Calculated properties

[DFT-PBEsol] RbCuTe (space group #194), fixed KCuTe cell: computed minimum direct energy gap = 0.819 eV
[DFT-PBEsol] MgSnAs₂ (space group #33), fixed MgGeAs₂ cell: computed minimum direct energy gap = 1.033 eV
[evGW@r²SCAN] ordered Sc₀.₅Al₀.₅N (space group #164): computed minimum direct energy gap = 2.729 eV
[DFT-PBEsol] Al2Ge2O7 (space group C2/m): computed minimum direct energy gap = 3.705 eV
[DFT-PBEsol] Na₂HgSiS₄ (space group #121), fixed Ag₂HgSiS₄ cell: computed minimum direct energy gap = 1.739 eV
[DFT-HSE06] cubic AlP, +0.5% equibiaxial strain in (110): computed minimum direct energy gap = 4.150 eV [experiment: unstrained AlP (zincblende, F-43m): smallest direct gap 3.63 eV (at zone centre, extrapolated to 0 K)]
[DFT-r2SCAN] RbLiSnCl₆ (space group #149), at a pressure of 1 GPa: computed minimum direct energy gap = 3.645 eV
[DFT-PBEsol] Al₇As₂Sb₅ (space group #160), uniaxial strain ε = -2% along [112̄0]: computed minimum direct energy gap = 0.270 eV
[DFT-PBEsol] LiCuHgSnS₄ (space group #82): computed minimum direct energy gap = 0.338 eV
[DD-r²SCANH] BaSr₂O₃ (space group #71): computed minimum direct energy gap = 4.662 eV
[r²SCAN+D3(BJ)] ordered WS₁.₅Te₀.₅ (space group #156), uniaxial strain ε = +1% along [112̄0]: computed minimum direct energy gap = 0.974 eV
[HSE06+D3(BJ)] ZrSn₂S₃Se₃ (space group #156), uniaxial strain ε = +1.5% along [112̄0]: computed minimum direct energy gap = 1.879 eV, elastic strain energy = 1.908 meV atom⁻¹, tension-positive uniaxial stress = 1.750 GPa
[evGW0@r²SCAN] MgZn₂S₂Se (space group #156), fixed CdZn₂S₂Se cell: computed minimum direct energy gap = 3.150 eV
[r²SCAN+rVV10] CaPbSO₆ (space group #149): computed minimum direct energy gap = 2.186 eV
[DFT-HSE06] B₂AsSb (space group #160), uniaxial strain ε = +1.5% along [11̄00]: computed minimum direct energy gap = 1.920 eV
[DFT (LDA)] CsLiCdO2 (space group C2/m): computed minimum direct energy gap = 1.537 eV
[DFT-HSE06] BN (space group F-43m), +3.6% uniaxial strain along [001], other dimensions held: computed minimum direct energy gap = 10.27 eV, elastic strain energy = 19.26 meV atom⁻¹, tension-positive uniaxial stress = 29.09 GPa [experiment: BN (hexagonal (layered), P63/mmc): smallest direct gap 6.42 eV (film, 300 K, photocurrent excitation spectroscopy)]
[DFT-HSE06] TiGeO₄ (space group #119), -1.2% equibiaxial strain in (110): computed minimum direct energy gap = 4.317 eV, elastic strain energy = 2.842 meV atom⁻¹, direction-averaged in-plane stress σip (positive for tension) = -3.500 GPa
[DD-RSH-CAM] GaSeBr (space group #11), fixed GaSeCl cell: computed minimum direct energy gap = 3.917 eV
[mBJ] Rb₃TeF (space group #221): computed minimum direct energy gap = 3.946 eV
[HISS] TlCu₃O₂ (space group #3): computed minimum direct energy gap = 1.242 eV
[DFT-HSE06] LiAlI₄ (space group #82): computed minimum direct energy gap = 4.960 eV
[TASK] SiH₃I (space group #36), at a pressure of 4 GPa: computed minimum direct energy gap = 5.580 eV
[HSE06+D3(BJ)] ZrSSe (space group P3m1), +3% biaxial strain in the (0001) plane: computed minimum direct energy gap = 1.915 eV